Within DD-RSH-CAM, CsKH2I4 (I422) (at 1 GPa) is found to have a computed band gap of 5.89 eV. RbScTe2 (P63/mmc) (+1.6% biaxial strain in the (0001) plane) was studied in r²SCAN, where its computed band gap equals 1.33 eV. BiLiSr (I4$_1$md) was studied in LDA, where its computed band gap equals 0.18 eV. Al$_2$AsSb (I$\bar{4}$2d) was studied in r²SCAN, where its computed band gap equals 1.56 eV. Within rSCAN, HgMg3Te4 (Amm2) is found to have a computed band gap of 1.38 eV. Within optB88-vdW, NiPdCaP$_2$ (F222) is found to have a computed band gap of 0.00 eV. Ba$_2$BN$_2$I (R$\bar{3}$m) was studied in HSE06, where its computed band gap equals 3.28 eV. Within HSE06, Au$_3$V$_4$ (P6/mmm) is found to have a computed band gap of 0.00 eV. Experimentally, unstrained SnS2 (hexagonal, P-3m1) has a band gap of 2.3 eV. Within HSE06+D3(BJ), 2H-SnS2 (P-3m1) (+2.4% shear strain between [0001] and [11-20]) is found to have a computed band gap of 2.32 eV. VTaNb (Imma) (+1.5% shear, axes [100] and [001]) was studied in GGA-PBEsol, where its computed band gap equals 0.00 eV. Within LDA, α-HfNBr is found to have a computed band gap of 1.98 eV. Experimentally, KMgBi (P4/nmm) has a band gap of 0.02 eV (single crystal, 5.2 K, scanning tunnelling spectroscopy). KMgBi (P4/nmm) was studied in HSE06, where its computed band gap equals 0.97 eV. When GeS2 (phase not stated) is measured, the band gap is 3.4 eV. Within HSE06, GeS2 (I4/mcm) is found to have a computed band gap of 0.00 eV. MoCrLa$_2$O$_8$ (C2) (under uniaxial strain of +3% in the [001] direction) was studied in HSE06, where its computed band gap equals 2.36 eV. Rb2AgNbO4 (I-42m) (on the lattice of Rb2KNbO4) was studied in GGA-PBEsol, where its computed band gap equals 1.78 eV. Ca5Se4Te (I4/m) (-1% biaxial strain in the (001) plane) was studied in M06, where its computed band gap equals 3.67 eV. Within GGA-PBEsol, TiCu$_2$Ag$_2$Te$_4$ (I$\bar{4}$2m) ((001)-plane biaxial strain: -1.5%) is found to have a computed band gap of 0.97 eV. GaTi$_6$Si (Pm$\bar{3}$) was studied in GGA-PBEsol, where its computed band gap equals 0.00 eV. Within DSH, Ca2SiTe4 (I-42m) is found to have a computed band gap of 2.88 eV. HfPbGe2O8 (Cmmm) (on the lattice of HfSnGe2O8) was studied in r2SCAN0, where its computed band gap equals 4.08 eV. TiSi$_2$C$_3$ (P3m1) was studied in HSE06, where its computed band gap equals 1.97 eV. Within r2SCAN+D3(BJ), Sr$_2$SeH$_2$ (I4/mmm) is found to have a computed band gap of 2.68 eV. GaNbSc (P4/nmm) was studied in HSE06, where its computed band gap equals 0.00 eV. Within HSE06, TaCuAg$_2$Te$_4$ (P$\bar{4}$2m) is found to have a computed band gap of 1.84 eV. Sr4Cu2N (I4/mmm) was studied in HISS, where its computed band gap equals 0.00 eV. HfTeS$_4$ (C2/m) was studied in DD-RSH-CAM, where its computed band gap equals 1.46 eV. Within LDA, PbLa$_2$SrO$_6$ (R$\bar{3}$) is found to have a computed band gap of 2.37 eV. Within vdW-DF2, Ni$_3$Pt (R$\bar{3}$m) (+1.5% shear, axes [1$\bar{1}$00] and [0001]) is found to have a computed band gap of 0.00 eV. KCl$_3$ (R$\bar{3}$m) was studied in r2SCANh, where its computed band gap equals 3.69 eV. In experiments on In0.5Ga0.5N (alloy, wurtzite, P63mc), the band gap is 1.75 eV (film, 295 K, optical absorption). InGaN2 (I-42d) was studied in HSE06, where its computed band gap equals 1.50 eV. Within DD-r2SCANH, ZnMgTe$_2$ (P$\bar{4}$m2) (under uniaxial strain of -2.4% in the [001] direction) is found to have a computed band gap of 2.75 eV. ScCuTe$_2$ (I$\bar{4}$2d) was studied in HSE06, where its computed band gap equals 1.90 eV.